Calculated properties

formula & space group & system & expt. & functional & Debye temperature from elastic constants [K] \\
\hline
L10 PtZn & P4/mmm, No. 123 & at 7.5 GPa & - & DFT-PBEsol & 323.3 \\
ZrVC$_2$ & P4/mmm, No. 123 & - & - & DFT-PBEsol & 795.6 \\
Ru2Pt & P-3m1 & - & - & DFT-PBEsol & 456.3 \\
wurtzite BP & P63mc & at 4 GPa & BP (F-43m) at ambient pressure: Debye temperature = 950 K (calorimetric, T→0 limit from published cryogenic heat capacities) & DFT-PBEsol & 1079 \\
L12 NbRh$_3$ & - & - & - & DFT-r2SCAN & 502.4 \\
AlB2-type NbB$_2$ & P6/mmm, No. 191 & - & Debye temperature = 720 K (300 K) & DFT-PBEsol & 880.3 \\
hexagonal La$_2$O$_2$S & - & at 16 GPa & - & DFT-PBEsol & 400.0 \\
WVC2 & P-4m2 & - & - & DFT-PBEsol & 373.1 \\